Q: What does HSE12 give for BaCaAl4O8 (space group Pm) (-2.25% biaxial strain in the (100) plane, other dimensions held)?
A: The strong-absorption onset (α = 10 μm⁻¹) is 7.692 eV, the reflectivity R(λ = 589 nm) is 7.138 %, the RI at 589 nm is 1.729, the k at 589 nm is 0.000, the RI at 193 nm is 1.918 and the k at 193 nm is 0.000.

Task: estimate the DFT-HSE06 result for Li5RuO4 (space group C2/m).
Answer: magnetic moment per atom 0.30 μB/atom

Task: estimate the DFT-PBEsol result for MgLi2SiTe4 (space group I-42m).
Answer: cell length a 6.176 angstrom, cell parameter along the c axis 12.47 angstrom, mass density 4.025 g/cm3 and ⟨d_NN⟩ 2.605 angstrom

Task: estimate the rVV10 result for Sn3Se2Te4 (space group P-3m1).
Answer: calculated band-gap energy 0.00 eV

Q: What does DFT-r2SCAN give for InGa2Sc3N6 (space group Amm2) (-2% biaxial strain in the (001) plane)?
A: The CBM effective mass is 0.14 mₑ.

Task: estimate the SCAN result for TiAg (space group Pm-3m) (on the lattice of TiCo).
Answer: density of states N(E) averaged over approximately E_F ± 0.2 eV 1.478 states/eV per atom and average v_F 3.027 10⁵ m/s

Task: estimate the DFT-PBEsol result for B6PBi3Sb2 (space group P3m1) (+2.4% [1-100] uniaxial strain, lateral dimensions fixed).
Answer: E_strain 6.031 meV atom⁻¹ and longitudinal stress in uniaxial tension (+) or compression (−) 4.517 GPa

Q: What does DFT-r2SCAN give for GeSe2 (space group P41212) (+1.5% [100]/[001] shear strain)?
A: The ⟨d_NN⟩ is 2.354 angstrom, the shortest Se–X distance (X in the first shell) is 2.350 angstrom and the largest Se–ligand distance in the first coordination shell is 2.405 angstrom.

Task: estimate the DFT-HSE06 result for TaGe2 (space group P4/nmm).
Answer: density of states N(E) averaged over approximately E_F ± 0.2 eV 0.303 states/eV per atom, Voigt–Reuss–Hill shear modulus 113.4 GPa, Young's modulus (Voigt–Reuss–Hill average) 275.7 GPa, energy relative to the P6222 phase 95.69 meV atom⁻¹, Poisson's ratio (Voigt–Reuss–Hill average) 0.216 and longitudinal sound speed in the polycrystalline material 5.399 km s⁻¹

Task: estimate the DFT-HSE06 result for MnAl6Pb2 (space group P-62m).
Answer: calculated band-gap energy 0.00 eV

Q: What does DFT (LDA) give for HfRhIn5 (space group P4/mmm) (under an applied pressure of 1 GPa)?
A: The density of states N(E) averaged over approximately E_F ± 0.2 eV is 0.404 states/eV per atom.

Task: estimate the DFT-PBEsol result for Li4RhO4 (space group I4/m).
Answer: Voigt–Reuss–Hill shear modulus 22.06 GPa, Young's modulus (Voigt–Reuss–Hill average) 59.19 GPa, elastic stiffness constant C11 77.53 GPa, elastic stiffness constant C12 43.16 GPa, elastic stiffness constant C13 63.76 GPa and elastic stiffness constant C33 88.23 GPa

Task: estimate the DFT-PBEsol result for LiGaCl3Br (space group P1).
Answer: atomic volume 28.4 Å3/atom

Q: What does PBEsol+DMFT give for Ni2P (space group I4/mcm) (using the Ni2B cell parameters)?
A: The largest long-lived d-shell local moment in the paramagnetic state is 0.000 Bohr magnetons, the largest unscreened (instantaneous) d-shell local moment is 0.922 Bohr magnetons and the mass enhancement m*/m is 1.123.

Task: estimate the DFT-PBEsol result for Rh7Cd (space group Fm-3m).
Answer: compression modulus 258 GPa

Task: estimate the DFT-r2SCAN result for La2Rh2PdSi3 (space group Amm2).
Answer: atomic volume 19.1 Å3/atom

Task: estimate the MACE-MPA-0 (machine-learned potential) result for Ca2IrGaO6 (space group C2/m) ((010) plane strained biaxially by +1.5%).
Answer: E_strain 4.049 meV atom⁻¹ and average in-plane normal stress (+ tensile, − compressive) 3.648 GPa

Task: estimate the OFR2 result for Zr2Ni7 (space group C2/m).
Answer: calculated band-gap energy 0.00 eV

Q: What does SCAN give for Ru2NiAl3 (space group P4/mmm)?
A: The reflectivity R(λ = 589 nm) is 42.32 %, the RI at 589 nm is 2.187, the k at 589 nm is 2.238, the RI at 193 nm is 2.236 and the k at 193 nm is 1.585.

Task: estimate the r²SCAN+D3(BJ) result for HfZr2NbTe8 (space group P2/m).
Answer: density of states N(E) averaged over approximately E_F ± 0.4 eV 0.420 states/eV per atom, Voigt–Reuss–Hill shear modulus 21.79 GPa, Young's modulus (Voigt–Reuss–Hill average) 52.03 GPa and Poisson's ratio (Voigt–Reuss–Hill average) 0.194

Q: What does DFT-PBEsol give for CaLa5S8 (space group I-4)?
A: The atomic volume is 22.6 Å3/atom.

Task: estimate the mBEEF result for PbS (space group Cmcm) (at 8 GPa).
Answer: optical transition energy (median) 3.442 eV

Q: What does PET-OMat-S (machine-learned potential) give for Ag2HgGeS2Te2 (space group Aem2)?
A: The atomic volume is 28.4 Å3/atom.

Task: estimate the DD-RSH-CAM result for Mg3OSe2 (space group Immm).
Answer: calculated E_g (direct) 2.586 eV and optical transition energy (median) 7.671 eV

Q: What does GFN1-xTB (tight binding) give for CdCu2I4 (space group I-42m) (remark: without LO-TO splitting)?
A: The top zone-centre optical mode is 188 cm⁻¹.

Q: What does vdW-DF-cx give for Mo2CoNi2Si4 (space group P3m1)?
A: The density of states N(E) averaged over approximately E_F ± 0.2 eV is 0.458 states/eV per atom.

Task: estimate the PET-MAD-S 1.6 (machine-learned potential) result for TiCdMg2 (space group P4/mmm).
Answer: formation energy per atom 0.05 eV per atom

Q: What does PET-MAD-S 1.6 (machine-learned potential) give for Sn4CSi3 (space group Amm2) ((001) plane strained biaxially by +1%)?
A: The atomic volume is 24.5 Å3/atom.

Q: What does DFT-r2SCAN give for CdBe2HgS4 (space group I-42m)?
A: The m_h* (harmonic average over directions) is 0.420 mₑ.

Task: estimate the DFT-HSE06 result for MoS2 (space group P-6m2) (under an applied pressure of 2 GPa).
Answer: calculated E_g (direct) 2.155 eV, m_h* (harmonic average over directions) 0.692 mₑ and optical transition energy (median) 4.675 eV
Measurements on MoS2 (2H, P63/mmc) at ambient pressure find a hole mass of 0.8 m_e (in the basal plane, 20 K, ARPES).

Task: estimate the PET-OMAD-S (machine-learned potential) result for CuAlTe2 (space group I-42d) (+1.5% biaxial strain in the (001) plane).
Answer: E_strain 2.257 meV atom⁻¹ and average in-plane normal stress (+ tensile, − compressive) 0.892 GPa

Q: What does DFT-HSE06 give for MgIr2Sn2 (space group P-3m1) (remark: without LO-TO splitting)?
A: The top zone-centre optical mode is 303 cm⁻¹.